Calculated properties

Task: estimate the DFT (PBE) result for Os₄GeSi₃ (#146) (remark: doubtful).
Answer: conduction-band effective mass 1.27 m_0

Experiment gives SrSnO3 (Pnma) a volume of 13.07 Å³/atom (diffraction).
Task: estimate the LAK result for cubic SrSnO3 (Pm-3m).
Answer: cell volume per atom 14 Å^3/atom

Measurements on unstrained NdAlGe (noncentrosymmetric tetragonal I4_1md, I41md) find a saturation moment per atom of 0.9333 μB (single crystal, in a saturating field, 2 K, magnetometry).
Q: What does DFT-LDA give for NdAlGe (I41md) (+2.4% biaxial strain in the (001) plane, other dimensions held)?
A: The magnetic moment per atom is 1.2 μB per atom.

Measurements on GaN (hexagonal, P63mc) find a static permittivity of 9 (298 K).
Q: What does DFT (PBE) give for GaN (P63/mmc)?
A: The static dielectric constant κ is 70.

Task: estimate the PBEsol0 result for rock-salt BaTe (+2.4% uniaxial strain along [001], other dimensions held).
Answer: calculated E_gap 2.8 eV

Q: What does PBE+D3(BJ) give for Mo₃ReS₈ (#187) (at 2 GPa)?
A: The mean density of states in a window of roughly ±0.4 eV centred on EF is 0.250 states/eV per atom.

In experiments on unstrained TaC (Fm-3m), a = 4.445 Å (X-ray diffraction). In experiments on unstrained TaC (cubic, Fm-3m), the density is 14.5 g/cm³ (293 K).
Task: estimate the DFT (PBE) result for rock-salt TaC (#225) (-1% uniaxial strain along [111]).
Answer: a 4.471 angstrom, D_calc 14.34 g/cc, mean nearest-neighbour distance 2.236 angstrom, d_min(Ta–first shell) 2.236 angstrom, first-shell Ta bond distance (max.) 2.236 angstrom and average lateral strain 0.292 %

Task: estimate the PET-MAD-S 1.6+D3(BJ) (machine-learned potential) result for Cd₂Cl₃Br (#156).
Answer: lowest zone-centre optic mode frequency (negative when imaginary) 23.48 cm⁻¹

Q: What does DFT (PBEsol) give for ScAlN2 (P3m1) (on the lattice of ScGaN2)?
A: The lowest zone-centre optic mode frequency (negative when imaginary) is 202.4 cm⁻¹ and the mean clamped-ion dielectric constant is 5.960.

Q: What does DFT (PBEsol) give for GaAlNSb (#25)?
A: The cell volume per atom is 18 Å^3/atom.

Task: estimate the rigid-ion Morse (force field) result for Ba₂ZrTiO₆ (#123) (-2.4% biaxial strain in the (110) plane, other dimensions held).
Answer: energy relative to the unstrained structure 21.56 meV per atom and ⟨σ∥⟩ (tension positive) -11.24 GPa

Q: What does DFT-LDA give for ZrN (#194) (-1% biaxial strain in the (11-20) plane)?
A: The mean density of states in a window of roughly ±0.2 eV centred on EF is 0.248 states/eV per atom, the energy relative to the unstrained structure is 4.264 meV per atom and the ⟨σ∥⟩ (tension positive) is -6.164 GPa.

Task: estimate the DFT (PBEsol) result for PbMn₄SeTe₄ (#160).
Answer: magnetic moment per atom 1.9 μB per atom

Q: What does DFT-LDA give for fluorite-type CrH₂ (remark: not the ground state; doubtful)?
A: The magnetic moment per atom is 0.0 μB per atom.

Experimentally, MnCo2Ge (Fm-3m) has an ordered moment of 3.25 μB (for Mn, XMCD).
Task: estimate the AM05 result for MnCo2Ge (Fm-3m).
Answer: mean density of states in a window of roughly ±0.2 eV centred on EF 0.316 states/eV per atom, mean carrier speed at the Fermi energy 5.101 10⁵ m/s, spin polarization ratio near the Fermi energy 92.88 % and max. atomic spin moment ms 2.977 Bohr magnetons

Experimentally, Mg3Sb2 (P-3m1) has a shear modulus of 15.7 GPa (resonant ultrasound spectroscopy) and a Young's modulus of 41 GPa (approximate value).
Q: What does DFT (PBE) give for Mg₃Sb₂ (#164)?
A: The G_Hill is 16.45 GPa, the isotropic Young's modulus in the Voigt–Reuss–Hill (VRH) scheme is 43.67 GPa, the stiffness matrix element C11 is 71.86 GPa, the stiffness matrix element C12 is 37.30 GPa and the stiffness matrix element C13 is 20.69 GPa.

Task: estimate the PBE+D3(BJ) result for AuSe (#225).
Answer: D_calc 11.41 g/cc, mean nearest-neighbour distance 2.718 angstrom, a 5.435 angstrom and smallest separation between any gold atom and another atom 2.718 angstrom

Task: estimate the DFT (PBEsol) result for antifluorite K2PtCl6 (Fm-3m).
Answer: static dielectric constant κ 8

Q: What does DFT (PBE) give for ScGaAl₂N₄ (#6)?
A: The calculated E_gap is 3.1 eV.

Q: What does PET-MAD-S 1.6 (machine-learned potential) give for Cs₂CdHgF₆ (#225)?
A: The ΔEf is -2.5 eV/atom.

Task: estimate the DFT (PBEsol) result for Pt₂Ni₂GeSi₃ (#6) (+1.5% uniaxial strain along [010]).
Answer: a 5.359 angstrom, cell length b 3.527 angstrom, c lattice constant 5.809 angstrom, D_calc 10.05 g/cc, mean nearest-neighbour distance 2.328 angstrom and d_min(Ge–first shell) 2.347 angstrom

Task: estimate the WC result for HfTi₃Si₄ (#6).
Answer: mean density of states in a window of roughly ±0.4 eV centred on EF 0.392 states/eV per atom

Q: What does DFT (PBEsol) give for BaPbSn₂O₆ (#123) (-1% uniaxial strain along [100])?
A: The cell volume per atom is 14 Å^3/atom.

Task: estimate the DFT (PBEsol) result for L10 CuNi (+3% uniaxial strain along [100]).
Answer: cell volume per atom 11 Å^3/atom